Simulation summary

DFT (PBEsol) predicts that SiGe (space group I-4m2) has a computed bandgap of 0.4 eV. Measurements on Si0.5Ge0.5 (alloy, amorphous) find an optical gap of 1.45 eV (film, hydrogenated a-Si,Ge:H, about 50 at.% Ge, glow discharge, Tauc plot). PBE+D3(BJ) predicts that SiS2 (space group P21/c) has a lowest optical-branch frequency at the BZ center (negative for an imaginary mode) of 80.43 1/cm, a relative permittivity εr (electronic contribution, averaged over directions) of 4.798 and a directionally averaged long-wavelength refractive index of 2.190. PBE+D3(BJ) gives TaWS3Te (space group P3m1) a V/N of 20 Å³/atom. DFT (PBE) predicts that LaSc4Al2N7 (space group I4mm) has a mass density of 4.655 g/cm^3, an average nearest-neighbor distance ⟨dNN⟩ of 2.084 Å, a unit-cell parameter a of 3.199 Å, a cell parameter along the c axis of 32.82 Å and an average of the 6 shortest interatomic distances from the La site of 2.490 Å. DFT (PBE) gives SiGe7 (space group Pmm2) (biaxially strained by +1% in the (001) plane, cell otherwise fixed) an average nearest-neighbor distance ⟨dNN⟩ of 2.477 Å, a minimum first-shell distance around Si of 2.419 Å and a distance from silicon to the furthest atom in its first coordination sphere of 2.475 Å. HSE06+D4 gives rhombohedral Bi2Se3 (space group R-3m) a computed bandgap of 0.6 eV. Experiment gives it a band gap of 0.22 eV (rhombohedral tetradymite, 10 K, luminescence). PET-MAD-S 1.6 (machine-learned potential) gives ScInN2 (space group P3m1) a V/N of 15 Å³/atom. DFT (PBE) gives monoclinic HfO2 (space group P21/c) (+2% biaxial strain in the (001) plane) a hole eff. mass (directional harmonic avg.) of 2.308 m_e, an E_strain of 11.09 meV per atom and an average in-plane stress (tensile positive) of 7.529 GPa. rVV10 predicts that AuGaO2 (space group P4/mmm) has a Fermi-surface average of vF of 1.953 10⁵ m/s. DFT (PBE) gives MoSTe (space group R3m) (under 2 GPa) (remark: doubtful: the gap is so narrow that the bands may be inverted) a hole eff. mass (directional harmonic avg.) of 0.776 m_e. MACE-MPA-0 (machine-learned potential) gives Mn3CuN (space group P-4m2) (remark: doubtful) a V/N of 11 Å³/atom. DFT (PBEsol) gives WMoO6 (space group Pmm2) a V/N of 14 Å³/atom. EAM (force field) predicts that TiMo (space group Cmmm) (+2.4% [100]/[010] shear strain) (remark: doubtful: it relaxed to a cell whose proportions differ from the given one's by over 8%) has an E_strain of 2.771 meV per atom and a shear stress τ of 2.242 GPa. PBE+D3(BJ) gives WMo3S4Se4 (space group P3m1) (+2% (0001) biaxial strain) a V/N of 19 Å³/atom. DFT (LDA) gives RbMgF3 (space group Pm-3m) a computed bandgap of 7.5 eV. DFT (PBEsol) predicts that HfZr2Nb2N5 (space group I4mm) has a unit-cell parameter a of 3.159 Å, a cell parameter along the c axis of 22.41 Å, a mass density of 9.162 g/cm^3, an average nearest-neighbor distance ⟨dNN⟩ of 2.216 Å, a minimum first-shell distance around Nb of 2.234 Å and a distance from niobium to the furthest atom in its first coordination sphere of 2.266 Å.